Simulation summary

Q: What does DFT-r2SCAN give for ZrGe₂SiO₈ (C2/m)?
A: The cell volume per atom is 9.7 Å^3/atom.

Q: What does Stillinger-Weber (force field) give for cadmium mercury zinc selenide (CdHgZn₂Se₄) (P3m1) (-1% biaxial strain in the (11-20) plane)?
A: The cell volume per atom is 24.9 Å^3/atom.

Task: estimate the SevenNet-0+D3(BJ) (machine-learned potential) result for wurtzite CdS (P63mc).
Answer: cell volume per atom 25.3 Å^3/atom
Experiment gives CdS (P63mc) a volume of 25.12 Å³/atom (diffraction).

Task: estimate the DFT-PBE result for Ge₃Si₂C (P3m1).
Answer: cell volume per atom 18.9 Å^3/atom

Task: estimate the WC result for ε-iron monosilicide.
Answer: cell volume per atom 10.7 Å^3/atom

Task: estimate the DFT-PBE result for indium phosphide (-4.5% biaxial strain in the (001) plane).
Answer: cell volume per atom 25.2 Å^3/atom
In experiments on unstrained InP (F-43m), the volume is 25.27 Å³/atom (diffraction).

Q: What does DFT-PBE give for AlIn₃P₂As₂ (R3m)?
A: The cell volume per atom is 26.4 Å^3/atom.

Task: estimate the optB86b-vdW result for zirconium carbide (P6₃/mmc).
Answer: cell volume per atom 15.3 Å^3/atom
Experimentally, ZrC (Fm-3m) has a volume of 12.98 Å³/atom (298 K, diffraction).

Q: What does DFT-PBE give for PbBi intermetallic (P6̄m2)?
A: The cell volume per atom is 32.0 Å^3/atom.

Q: What does DFT-PBE give for CSi₃O₈ (C2/m)?
A: The cell volume per atom is 8.0 Å^3/atom.

Q: What does SevenNet-l3i5 (machine-learned potential) give for magnesium mercury zinc telluride (MgHgZnTe₃) (P3m1)?
A: The cell volume per atom is 27.0 Å^3/atom.

Q: What does rev-vdW-DF2 give for Al₃B₅N₈ (Pmm2) (at 3 GPa)?
A: The cell volume per atom is 9.7 Å^3/atom.

Q: What does PBE+D3 give for alpha-quartz SiO2 (P3221)?
A: The cell volume per atom is 12.5 Å^3/atom.
In the lab, it shows a volume of 12.55 Å³/atom (diffraction).

Q: What does DFT-r2SCAN give for lithium tantalum niobium oxide (Li₂TaNbO₆) (Fm3̄m) (at 7.5 GPa)?
A: The cell volume per atom is 11.8 Å^3/atom.

Q: What does vdW-DF give for boron nitride (P6̄m2) (+4.5% biaxial strain in the (0001) plane)?
A: The cell volume per atom is 10.5 Å^3/atom.
In the lab, unstrained BN (F-43m) shows a volume of 5.91 Å³/atom (diffraction).

Q: What does optB88-vdW give for magnesium zinc antimonide (Mg₁₄ZnSb) (P6̄m2)?
A: The cell volume per atom is 22.1 Å^3/atom.